Computed values

## Ba3CaSi2O8 (P-3m1, no. 164)
DFT-r2SCAN results
net spin moment: 0.00 μB/atom

## In2SbTe2 (Pm, no. 6)
r²SCAN+rVV10 results
cell volume per atom: 36.9 Å3/atom

## Ta2N3 (Cm, no. 8), nonmagnetic calculation
DFT-r2SCAN results
cell volume per atom: 12.4 Å3/atom

## B5O3N3 (Pmmn, no. 59)
AFQMC on cohesion (with the RPA's size correction) results
atomisation energy per atom calculated with AFQMC: 6.69 eV atom⁻¹
ratio of the correlation contribution to the total cohesive energy: 27 %

## LiCoBr2F (C2/m, no. 12)
r²SCAN+U results
remark: the magnetic order is undecided
maximum magnetic moment on an individual atom: 2.67 Bohr magnetons
μ_0M_s: 0.07 T
E(lowest non-FM order) − E(FM): -1 meV per magnetic atom

## CaSc2Rh3 (P4/mmm, no. 123)
DFT-r2SCAN results
cell volume per atom: 17.5 Å3/atom

## Cs4CuGaTe4 (Pban, no. 50)
r²SCAN+rVV10 results
cell volume per atom: 41.5 Å3/atom

## IrWO5 (P2_1, no. 4)
r²SCAN+rVV10 results
volumetric mass density: 9.67 g/cc
cohesive energy E_c: 6.01 eV atom⁻¹
total density of states (TDOS) at E_F: 0.204 per eV per atom

## spinel Co3O4
r²SCAN+U results
elastic shear modulus: 89 GPa
modulus of elasticity in tension: 235 GPa
measured: shear modulus = 83.7 GPa (polycrystal, 295 K, resonant ultrasound spectroscopy), Young's modulus = 219 GPa (polycrystal, 295 K, resonant ultrasound spectroscopy)

## Fe2F7 (Imma, no. 74)
r²SCAN+U results
net spin moment: 0.11 μB/atom

## MgCoS2 (Cm, no. 8)
r²SCAN+rVV10 results
calculated band gap: 0.00 eV

## Ni2Al2O5 (Pmma, no. 51)
r²SCAN+U+rVV10 results
maximum magnetic moment on an individual atom: 1.67 Bohr magnetons
μ_0M_s: 0.00 T
E(lowest non-FM order) − E(FM): -92 meV per magnetic atom

## Ca3AsP (Ibca)
diffusion Monte Carlo on cohesion (with LDA's fixed nodes, against r²SCAN) results
diffusion Monte Carlo correction to the cohesive energy: -0.25 eV atom⁻¹

## Ba3ZrO5 (P4/mmm, no. 123)
DFT-r2SCAN results
volumetric mass density: 5.92 g/cc
energy above the convex hull of competing phases: 15 meV atom⁻¹
cohesive energy E_c: 6.12 eV atom⁻¹

## TlCuF6 (Fm-3m, no. 225)
the RPA on the rivals' mixture (on r²SCAN's orbitals) results
RPA energy relative to competing phases: 70 meV atom⁻¹

## Ti2RuO (Pmm2, no. 25)
DFT-r2SCAN results
ΔH_f: -1.73 eV atom⁻¹